Nb3Ag2 (P63/mmc) by HISS → theoretical energy gap 0.00 eV
BaCu4As2 (R-3m), biaxially strained by +1.6% in the (0001) plane by PBEsol → DOS near EF (about ±0.2 eV) 0.238 states/eV per atom, strain-induced change in total energy 4.974 meV per atom, average in-plane stress (tensile positive) 2.981 GPa
Cd3HgS4 (Amm2), (010)-plane biaxial strain: +1.5%, cell clamped out of plane by r²SCAN → electron effective mass 0.13 m_e
cubic perovskite barium bismuth oxide, under 2 GPa pressure by LDA → average volume per atom 15.8 A^3/atom; vs observed: BaBiO3 (C2/m) at ambient pressure: volume = 16.51 Å³/atom (diffraction)
NiCoGe (I4mm) by PBEsol+DMFT → maximum PM-phase persistent d-shell moment 0.362 μB, max. d-shell μ_inst 1.426 μB, quasiparticle mass enhancement factor m*/mb 1.572
InScGe2O7 (C2), using the YScGe2O7 cell parameters by MS1 → theoretical energy gap 3.25 eV
SrBi2TiO6 (R3), under 3 GPa pressure by HSE06 → cell parameter a 5.858 Å, length of lattice vector c 14.55 Å, mass per unit volume 7.481 g/cc, average nearest-neighbor distance 2.077 Å, shortest Bi–X distance (X in the first shell) 2.193 Å, longest center-to-vertex distance in the Bi coordination polyhedron 2.404 Å
CsNbO3 (cesium metaniobate) (R3m) by r²SCAN → E_f -2.56 eV atom⁻¹
Co3Cu3Al2 (Amm2) by LDA → net magnetization 0.28 μ_B/atom
Bi2Ge3O9 (P63/m), biaxially strained by +0.5% in the (0001) plane by M06-SX → theoretical smallest direct gap 4.901 eV
Mg2Ti4CN (P-3m1), -3% uniaxial strain along [0001] by PET-OMAD-S (machine-learned potential) → average volume per atom 14.3 A^3/atom
Ca8Ir (Fm-3m) by PBEsol → lowest zone-center optical phonon frequency (negative if imaginary) 61.70 cm⁻¹